First-principles data

PET-OMAD-S (machine-learned potential) run on Y₄ScAs₅ (I4/m), substitutional Hf impurity at the Sc site, 1 in 4 finished: substitution energy E_sub = 0.5 eV
v2-sregTM run on Ta3WC3 (R3m), (11-20) surface, 6.1 Å film finished: vacuum work function = 4.2 eV
r2SCAN run on Sc₇Ge₂Te₂ (Imm2), neutral Te-on-Ge antisite, 33-atom cell finished: density of states within about 0.4 eV of the Fermi energy = 0.885 states/eV per atom
MACE-MPA-0 (machine-learned potential) run on YBiO₃ (R3c), substitutional Si impurity at the Bi site, 1 in 6 finished: substitution energy E_sub = -0.3 eV
DD-RSH-CAM run on Sr2SnO4 (Cmce), Rh substituting for Sn, 1 in 4 finished: calculated largest gap near E_F = 4.041 eV, calculated E_gap (HOMO-LUMO) = 4.041 eV, total spin magnetic moment of the cell = 1 Bohr magnetons, largest local spin magnetic moment μ_spin = 0.808 Bohr magnetons; vs experiment: undoped Sr2SnO4 (Cmce): optical gap 4.6 eV (roughly, at an unstated temperature, by optical absorption)
r2SCAN run on InGa₂Al₃P₆ (C2) finished: average volume per atom = 21 A^3/atom
PBEsol run on CdHg6SeTe2S4 (Cm) finished: ΔH_f = -0.2 eV per atom
HSE06 run on Tl2HgBr4 (C2/m), (001) surface, 7.7 Å film finished: calculated band gap = 3.5 eV
r2SCAN run on BaCrP2O7 (P-1) finished: net spin moment = 0.4 μB per atom
revTPSS run on Sr₂RuAlO₆ (Fm3̄m) (remark: not the ground state; doubtful: the moment doesn't fit the electron count, so bands are partly filled on this k-mesh) finished: largest local spin magnetic moment μ_spin = 1.841 Bohr magnetons
r²SCAN+D3(BJ)-ATM run on cubic potassium tantalum oxide, substitutional Ra impurity at the K site, 1 in 8 (remark: doubtful) finished: substitution energy E_sub = -1.1 eV
SCAN+rVV10 run on OsTlO₃(101̄1) surface (R3̄), 9.0 Å film (remark: doubtful: it includes the strain energy of another functional's geometry) finished: E_surf = 0.5 J m⁻²
PBEsol run on La₃NPSb (P2₁/m), substitutional Ce impurity at the La site (16-fold site), 1 in 12 finished: lattice constant a = 8.845 angstrom, b-axis length = 4.280 angstrom, c lattice constant = 9.398 angstrom, mean shortest interatomic distance from the doping site = 2.052 angstrom, relative change in mean atomic volume = -1.174 %
BEEF-vdW run on Mg₂Pt₅Sb (Pbam), neutral Pt vacancy (site 2 of 3), 32-atom cell finished: density of states within about 0.4 eV of the Fermi energy = 0.363 states/eV per atom
r²SCAN+rVV10 run on Sc₂Ir₃Rh₃B₄ (P2/m) finished: density of states within about 0.4 eV of the Fermi energy = 0.377 states/eV per atom
PBEsol run on Rh₂ZnGe (P4/mmm), substitutional Co impurity at the Rh site, 1 in 16 finished: substitution energy E_sub = 0.9 eV
HSE06 run on In2Ga3Al2P7 (R3m), Ge substituting for Al (site 1 of 2), 25% Ge finished: calculated E_gap (HOMO-LUMO) = 0.000 eV
PBEsol run on MgPt₃Ga₃ (R3̄) finished: average volume per atom = 16 A^3/atom
r2SCAN run on Na₂LiRh₃S₆ (R3̄) finished: transverse elastic wave velocity in the polycrystal = 3.016 km/s, Debye characteristic temperature from elastic data = 387.1 K
r²SCAN+D4 run on ordered In₀.₅Ga₀.₅P(112̄0) surface (P3m1), 8.0 Å film finished: ionization energy = 5.6 eV
PBEsol run on Sc₃NO₃ (P2₁/m), substitutional Si impurity at the N site, 1 in 4 (remark: doubtful: the moment doesn't fit the electron count, so bands are partly filled on this k-mesh) finished: total spin magnetic moment of the cell = 0.875 Bohr magnetons, largest local spin magnetic moment μ_spin = 0.242 Bohr magnetons
DD-r²SCANH run on magnesium metavanadate (C2/m), substitutional Se impurity at the vanadium site, 1 in 6 finished: calculated E_gap (HOMO-LUMO) = 2.603 eV, total spin magnetic moment of the cell = 1 Bohr magnetons, largest local spin magnetic moment μ_spin = 0.145 Bohr magnetons
HISS+SOC run on WCr(001) surface (Imma), 17.0 Å film finished: vacuum work function = 5.1 eV
r2SCAN run on actinium (Fm3̄m) finished: density of states within about 0.4 eV of the Fermi energy = 1.567 states/eV per atom, Voigt–Reuss–Hill shear modulus = 10.02 GPa, Young's modulus (Voigt–Reuss–Hill average) = 26.16 GPa, elastic constant C11 = 29.55 GPa, elastic constant C12 = 18.85 GPa, elastic constant C44 = 15.24 GPa